hybrid DFT (HSE06) predicts that a two-dimensional crystal of Ge<sub>2</sub>Bi<sub>2</sub>InGaSe<sub>8</sub> has a theoretical bandgap of 0.89 eV.
DFT (LDA) predicts that Si substituting for Sb in SrHfSb2 (R-3m) (1 in 14) (remark: doubtful: it includes the strain energy of another functional's geometry) has a substitution energy of 1.04 eV.
Experiment gives ZnO (P63mc) an electron affinity of 4.2 eV (approximate value). HSE06@PBE gives the (110) surface of ZnO (F-43m) (4.8 Å film) a CBM depth below vacuum of 4.19 eV.
Experimentally, RuSb2 (Pnnm) has a smallest direct gap of 0.79 eV (orthorhombic marcasite-type, single crystal, along c, infrared reflectivity). DFT (r2SCAN) gives marcasite-type RuSb<sub>2</sub> a theoretical direct gap E<sub>g</sub>,dir of 0.613 eV.